Simulation summary

Formula  Space group  Theory  Modulus of rigidity [GPa]  E [GPa]  measured
V25O32  P1  r2SCAN+U  88  227  -
Te$_{2}$O$_{4}$I  P$\bar{1}$, #2  r2SCAN+rVV10  7  18  -
Mn$_{2}$N$_{3}$  Cmc2$_{1}$, #36  r2SCAN  29  75  -
Sr3As4O12I2  P-3  r2SCAN+rVV10  27  68  -
Hf$_{12}$W$_{3}$Ir$_{49}$  Fm$\bar{3}$m, #225  r2SCAN  192  478  -
Ti4GaB6  Pmmm  r2SCAN  168.5  398  -
Th3TlC  Pm-3m  r2SCAN  52  130  -
Bi$_{2}$Sb$_{2}$Se$_{3}$  R$\bar{3}$m, #166  r2SCAN+D4  19  49  -
Mg4MnV3(PO4)4(OH)F3  P1  r2SCAN+U  39  101  -
Hf2TiVAs2  P-4m2  r2SCAN  67  176  -
CrNiSi  Pnma, #62  r2SCAN  85  216  -
Li2AuF6  P42/mnm  r2SCAN  17  46  -
cuprous ferrite  P3m1, #156  r2SCAN+U  17  49  -
cobalt disulfide  Pa$\bar{3}$, #205  r2SCAN  66  166  -
PtI$_{2}$Br$_{2}$  Cmmm, #65  r2SCAN+rVV10  12  32  -
Tl$_{5}$Y$_{3}$S$_{12}$  C2/m, #12  r2SCAN  19  49  -
Co$_{2}$GaGe  P$\bar{6}$m2, #187  r2SCAN  88  223  -
TiCo$_{3}$B  P4/mbm, #127  r2SCAN  131  331  -
ScZnCH  R$\bar{3}$m, #166  r2SCAN  97  235  -
MgReF$_{6}$  R$\bar{3}$, #148  r2SCAN  27  58  -
Cs$_{3}$Mn$_{3}$InAsF$_{9}$  I$\bar{4}$2m, #121  r2SCAN  31  79  -
defect stannite zinc gallium selenide  -  r2SCAN+rVV10  29  72  -
silica  P2/m, #10  r2SCAN  134  334  SiO2 (P3221): Young's modulus = 95.6 GPa (single crystal, Hill average of measured single-crystal constants); SiO2 (amorphous, vitreous): shear modulus = 31 GPa (298 K)
CdCo2S3  Cc  r2SCAN  27  72  -